Calculated properties

LaCd in R$\bar{3}$m; r2SCAN meta-GGA; unit-cell edge length a 5.556 Å; cell parameter along the c axis 6.801 Å; ρ 6.885 g/cm³; mean distance to the closest neighbouring atom 3.401 Å; average distance from La to its 8 nearest neighbors 3.402 Å
ZrPtSSe$_3$ in P3m1, +0.75% biaxial strain in the (0001) plane; rVV10; N(E) within ~0.2 eV of E$_F$ 0.131 states/eV per atom; energy difference ΔE with respect to the unstrained lattice 1.187 meV atom⁻¹; average in-plane stress (σ$_{xx}$ + σ$_{yy}$)/2 (tensile > 0) 1.069 GPa
V$_2$MoRh in P4/mmm; r2SCAN meta-GGA; N(E) within ~0.2 eV of E$_F$ 1.107 states/eV per atom; mean Fermi velocity ⟨v$_F$⟩ 3.066 10⁵ m/s
BAl$_2$N$_3$ in Cc, +2% biaxial strain in the (100) plane; r2SCAN meta-GGA; unit-cell edge length a 5.009 Å; unit-cell parameter b 8.985 Å; cell parameter along the c axis 5.106 Å; ρ 3.257 g/cm³; mean distance to the closest neighbouring atom 1.697 Å; shortest N–X distance (X in the first shell) 1.586 Å
In3GaP3As in Amm2, +2% biaxial strain in the (001) plane; HSE06 hybrid DFT; cell volume per atom 25.5 A^3/atom
BeZn$_3$SeTe$_2$S in Pmm2; HSE06 hybrid DFT; polycrystalline longitudinal elastic wave velocity v$_l$ 4.489 km s⁻¹; polycrystalline shear wave velocity 2.501 km s⁻¹; Debye temperature (elastic) 289.6 K
ZnPbP$_2$ in I$\bar{4}$2d, +3% biaxial strain in the (001) plane, other dimensions held; PET-OMat-S+D3(BJ) (machine-learned potential); lowest zone-centre optic mode frequency (negative when imaginary) 61.46 1/cm
ScIn$_2$Ga$_2$N$_5$ in R3m; r2SCAN meta-GGA; hole effective mass (harmonic mean over directions) 0.454 m_0
CsCdBi in P4/nmm; r2SCAN meta-GGA (remark: without LO-TO splitting); maximum zone-center phonon frequency (no LO-TO splitting) 120 1/cm
SrMgInZn in R3m; WC; cell volume per atom 26.6 A^3/atom
InAl$_4$P$_4$Sb in R3m, +1.5% uniaxial strain along [11-20]; HSE06 hybrid DFT; calculated direct band gap 1.332 eV
Ag5Al in P4/mmm, +0.75% uniaxial strain along [100]; r2SCAN meta-GGA; cell volume per atom 16.9 A^3/atom
CaGeF$_6$ in Fm$\bar{3}$m; GGA-PBEsol; electron band mass 0.70 m_0
AgCuGa$_2$O$_4$ in P$\bar{6}$m2, -3.6% biaxial strain in the (0001) plane; HSE06 hybrid DFT (remark: without LO-TO splitting); maximum zone-center phonon frequency (no LO-TO splitting) 764 1/cm
Sc$_3$ZnAl$_2$ in P4/mmm, +3% biaxial strain in the (110) plane; MACE-MPA-0 (machine-learned potential); energy difference ΔE with respect to the unstrained lattice 17.32 meV atom⁻¹; average in-plane stress (σ$_{xx}$ + σ$_{yy}$)/2 (tensile > 0) 4.405 GPa
2H β-CuCNS, +5.4% shear strain between [0001] and [1-100]; HSE06 hybrid DFT; calculated VBM–CBM gap 3.25 eV [experimental value: unstrained CuCNS (P63mc): band gap 3.6 eV]
MgPb3Sn2Se6 in P3m1; GGA-PBEsol; single-crystal elastic constant C44 44.68 GPa; polycrystalline Poisson's ratio ν (Hill average) 0.275; polycrystalline longitudinal elastic wave velocity v$_l$ 3.666 km s⁻¹; polycrystalline shear wave velocity 2.043 km s⁻¹; Debye temperature (elastic) 227.5 K
AlInGa2S4Se2 in P1; HSE06 hybrid DFT; calculated VBM–CBM gap 1.66 eV
Ta$_5$V in P4/mmm, -1.5% uniaxial strain along [110]; r2SCAN meta-GGA; unit-cell edge length a 3.238 Å; cell parameter along the c axis 9.861 Å; ρ 15.35 g/cm³; mean distance to the closest neighbouring atom 2.779 Å; shortest Ta–X distance (X in the first shell) 2.731 Å; largest Ta–ligand distance in the first coordination shell 3.406 Å
TiRhAs in P-62m; HSE06 hybrid DFT; calculated VBM–CBM gap 0.00 eV
AgGa2AsTe2 in I-4m2; GGA-PBEsol; lowest zone-centre optic mode frequency (negative when imaginary) 30.29 1/cm
Cd$_2$Zn$_3$SSe$_4$ in R3m, -1.5% biaxial strain in the (11-20) plane; HSE06 hybrid DFT; strain perpendicular to the (11$\bar{2}$0) plane 1.319 %
Cd3ZnSe2Te2 in Amm2; DFT-LDA (remark: without LO-TO splitting); maximum zone-center phonon frequency (no LO-TO splitting) 190 1/cm
Zn$_2$GeTe$_4$ in I$\bar{4}$2m, +0.75% uniaxial strain along [100]; HSE06 hybrid DFT; calculated direct band gap 1.817 eV; energy difference ΔE with respect to the unstrained lattice 0.177 meV atom⁻¹; uniaxial stress (tension positive) 0.243 GPa
L12 Cu$_3$Pt; DFT-LDA; cell volume per atom 11.9 A^3/atom
MgCd$_2$SSe$_2$ in P3m1; r2SCAN meta-GGA; lowest zone-centre optic mode frequency (negative when imaginary) 58.92 1/cm
Mg2Zn2SeTe3 in P-4m2; GGA-PBEsol; lowest zone-centre optic mode frequency (negative when imaginary) 37.03 1/cm
Y$_2$ScInN$_4$ in Pmmm; HSE06 hybrid DFT; formation energy per atom -1.36 eV per atom
MoPt$_3$ in Pm$\bar{3}$m; LAK; cell volume per atom 16.1 A^3/atom
ScZrNi$_2$ in P4/mmm; HISS+SOC; N(E) within ~0.2 eV of E$_F$ 0.606 states/eV per atom; mean Fermi velocity ⟨v$_F$⟩ 5.309 10⁵ m/s
Mg2ZnN2 in C2/m; HSE06 hybrid DFT; lowest zone-centre optic mode frequency (negative when imaginary) 107.2 1/cm
B$_3$PAsSb in Cm, -1.6% uniaxial strain along [100]; GGA-PBEsol; lowest zone-centre optic mode frequency (negative when imaginary) 144.8 1/cm; mean phonon thermal conductivity κ$_{ph}$ at a temperature of 300 K 161.9 W/m-K; average lattice thermal conductivity of the isotopically pure crystal at 300 K 185.4 W/m-K